Computed values

Task: estimate the PET-OMAD-S (machine-learned potential) result for Al4As2PSb in No. 6 (-2.25% biaxial strain in the (010) plane).
Answer: lowest optical phonon frequency at Γ (imaginary shown as negative) 50.71 cm^-1

Task: estimate the LDA result for cubic RbPbBr3 in Pm-3m.
Answer: lowest optical phonon frequency at Γ (imaginary shown as negative) -35.45 cm^-1

Q: What does HSE06@PBE give for Cl4Zr in No. 13 (-3% uniaxial strain along [100])?
A: The calculated direct band gap is 5.260 eV.

Q: What does Tersoff (force field) give for SiGe in P21/m (+1% biaxial strain in the (001) plane)?
A: The volume is 21.6 Å^3/atom.

Task: estimate the r2SCAN result for MoN2Ru in No. 166.
Answer: near-Fermi-level density of states (DOS, window half-width ≈ 0.2 eV) 0.733 states/eV per atom and average electron speed at the Fermi level 4.440 10⁵ m/s

Experiment gives Mg2O4Sn (spinel, Fd-3m) a longitudinal speed of sound of 6.83 km/s (polycrystal) and a transverse speed of sound of 3.91 km/s (polycrystal).
Task: estimate the r2SCAN result for inverse spinel Mg2O4Sn in No. 74.
Answer: Hill-averaged shear modulus GH 74.90 GPa, Hill Young's modulus EH 192.0 GPa, isotropic Poisson ratio (VRH) 0.282, isotropic aggregate VP 7.198 km s⁻¹ and speed of sound (shear waves, polycrystal) 3.969 km s⁻¹

Q: What does rSCAN give for zinc-blende BeSe in F-43m (-3.6% uniaxial strain along [111])?
A: The total energy per atom referenced to zero strain is 12.09 meV atom⁻¹ and the stress along the uniaxial loading direction (positive for tension) is -6.271 GPa.

Task: estimate the PBE result for AgAlCl6K2 in No. 225 (-0.8% biaxial strain in the (001) plane).
Answer: volume 25.9 Å^3/atom

Task: estimate the PBEsol result for C2SiZr in No. 156.
Answer: calculated direct band gap 0.702 eV

Task: estimate the RPBE result for ilmenite-type MgSnO3 in R-3.
Answer: hole effective mass mh* harmonically averaged over directions 1.937 mₑ

Task: estimate the PBE result for Fe2PtNi in P2/m (-1.5% uniaxial strain along [010]).
Answer: volume 12.7 Å^3/atom

In experiments on unstrained BrSSb (Pnma), the band gap is 2.22 eV.
Task: estimate the PBE+D2 result for BrSSb in No. 62 (+2.25% biaxial strain in the (001) plane, other dimensions held).
Answer: calculated VBM–CBM gap 1.61 eV

Q: What does PET-OMat-S (machine-learned potential) give for Al4SSeTe2 in No. 6?
A: The volume is 29.2 Å^3/atom.

Task: estimate the HSE06@PBE result for InGaAl2N4 in P-42m (+1% uniaxial strain along [100]).
Answer: calculated direct band gap 2.882 eV

Task: estimate the r2SCAN result for HfO6SnSr2 in No. 225.
Answer: formation energy per atom -3.05 eV per atom

Task: estimate the PBE+D3(BJ) result for MoSe8W3 in No. 187 (at 2 GPa).
Answer: lattice parameter along the a axis 3.258 Å, unit-cell edge length c 25.02 Å, density 9.235 g/cm³, mean nearest-neighbour (NN) spacing 2.526 Å, minimum first-shell distance around W 2.528 Å and longest W–X distance (X = first-shell neighbor) 2.529 Å

Q: What does PBEsol give for SnNb2CGe2 in I-4m2 (remark: doubtful: it relaxed to a cell whose proportions differ from the given one's by over 8%)?
A: The formation energy per atom is 0.23 eV per atom.

Q: What does PBE give for Ag3Pd3Sn2 in No. 25?
A: The lattice parameter along the a axis is 4.736 Å, the length of lattice vector b is 5.927 Å, the unit-cell edge length c is 5.054 Å, the density is 10.30 g/cm³, the mean nearest-neighbour (NN) spacing is 2.850 Å and the minimum first-shell distance around Sn is 2.836 Å.

Task: estimate the LDA result for SnSiGeO6 in P2.
Answer: electron effective mass 0.50 mₑ

Task: estimate the PBEsol result for MgS in No. 186 (-0.75% biaxial strain in the (11-20) plane).
Answer: (11-20) out-of-plane strain 0.836 %

Q: What does PBE give for GeO8Sn3 in No. 3 (+2% uniaxial strain along [010], other dimensions held) (remark: doubtful)?
A: The hole effective mass mh* harmonically averaged over directions is 0.624 mₑ.

Q: What does PBEsol give for a two-dimensional crystal of NbS2?
A: The work function φ is 6.12 eV.

Q: What does rSCAN give for B2NbTa in No. 6?
A: The calculated VBM–CBM gap is 0.00 eV.

Task: estimate the LDA result for Ta2W2Se5Te3 in P3m1 (remark: doubtful: the average over energy may be far from the value at the Fermi level itself, and can even change the other way).
Answer: near-Fermi-level density of states (DOS, window half-width ≈ 0.4 eV) 0.393 states/eV per atom

Q: What does LDA give for O5SbTa in No. 107 (at 10 GPa)?
A: The calculated direct band gap is 1.951 eV.

Task: estimate the PET-OMAD-S (machine-learned potential) result for Al2CS in No. 160.
Answer: volume 15.3 Å^3/atom

Q: What does PBE+D3(BJ) give for AgBiCl4 in No. 12 (remark: doubtful)?
A: The hole effective mass mh* harmonically averaged over directions is 1.971 mₑ.

Q: What does r²SCAN+rVV10 give for NbRu2Ti in No. 225?
A: The volume is 15.1 Å^3/atom.

Task: estimate the SevenNet-l3i5 (machine-learned potential) result for Ag2AlBiCo2 in No. 156.
Answer: Hill-averaged shear modulus GH 13.67 GPa, Hill Young's modulus EH 38.59 GPa, single-crystal elastic constant C11 125.0 GPa, single-crystal elastic constant C12 71.52 GPa, single-crystal elastic constant C13 53.47 GPa and single-crystal elastic constant C33 77.70 GPa

Task: estimate the PBE result for BaO6Ru2Sr in No. 44 (+1.6% biaxial strain in the (001) plane).
Answer: lattice parameter along the a axis 5.753 Å, length of lattice vector b 8.125 Å, unit-cell edge length c 5.629 Å, density 6.602 g/cm³, mean nearest-neighbour (NN) spacing 2.141 Å and minimum first-shell distance around Ru 2.019 Å

Task: estimate the vdW-DF2 result for AgO2 in No. 227 (on the lattice of CuO2) (remark: doubtful).
Answer: near-Fermi-level density of states (DOS, window half-width ≈ 0.4 eV) 1.054 states/eV per atom

Q: What does PBE give for Bi3GaSc2 in No. 187?
A: The lattice parameter along the a axis is 4.660 Å, the unit-cell edge length c is 9.207 Å, the density is 7.543 g/cm³, the mean nearest-neighbour (NN) spacing is 2.997 Å, the minimum first-shell distance around Bi is 3.001 Å and the longest Bi–X distance (X = first-shell neighbor) is 3.219 Å.